Ca-Au-Sn compound CaAuSn (space group F-43m, cubic) by DFT-r2SCAN -> volume 26.0 Å³ per atom [measured: CaAuSn (Pnma): volume 23.54 Å³/atom (diffraction)]
NaSiBO4 (space group R3c, rhombohedral) by r²SCAN+rVV10 -> static permittivity 5.1
ScTaC2 (scandium tantalum carbide) (space group R-3m, rhombohedral) by DFT-r2SCAN -> share of sunlight that a flat surface absorbs 51 %, plasmonic quality −ε1/ε2 at 633 nm 0.00, reflectance at 633 nm 45 %, transmittance of daylight through a film 10 nm thick 31 %, contrast of the reflectance between polarisations at 633 nm 4 points, ratio of the second-greatest to the greatest of the three principal plasma energies 1
MgZr2CF4 (space group R-3m, rhombohedral) by r²SCAN+rVV10 -> density 5.10 g/cm³, energy above competing phases 61 meV/atom, cohesive energy 6.08 eV/atom, states at Fermi level 0.16 per eV per atom
Na5BiMo4O16 (space group I41/a) by DFT-HSE06 -> calculated band gap 4.60 eV
NiAs-type CuSn by r²SCAN, from the optical spectrum -> plasma energy of the free electrons 8.26 eV
BaIr2C (barium iridium carbide) (space group P4/mmm, tetragonal) by isotropic Eliashberg theory in PBEsol -> superconducting temperature by isotropic Eliashberg theory 0.9 K
CdInAsS (space group R3m, rhombohedral) by r²SCAN+rVV10 -> volume 26.6 Å³ per atom
K2NaAlAs2 (potassium sodium aluminum arsenide) (space group Ibam, orthorhombic) by DFT-r2SCAN -> electronic permittivity by r2SCAN 5.74
KLuF4 (potassium lutetium tetrafluoride) (space group Cmcm, orthorhombic) by r²SCAN, of the electrons alone, at long wavelengths -> birefringence 0.001, refractive index 1.396
Cs2NaAlBr6 (space group Fm-3m) by r²SCAN+U -> volume 32.4 Å³ per atom
PbCl2-type barium chlorobromide (space group Pnma, orthorhombic) by DD-r²SCANH with spin-orbit coupling -> excess of the least direct gap over the band gap by DD-r2SCANH 0.00 eV
Li6Sb (space group R-3m) by DFT-r2SCAN -> calculated band gap 0.00 eV
Zr14OsSb (zirconium osmium antimonide) (space group R-3m, rhombohedral) by DFT-r2SCAN -> volume 22.3 Å³ per atom
Zr2CCl2 (space group P-3m1, trigonal) by DFT-PBEsol -> resistivity at 300 K 54.1 μΩ cm
TlSiH2Cl (space group P21/m) by DD-RSH-CAM with spin-orbit coupling -> calculated band gap 4.10 eV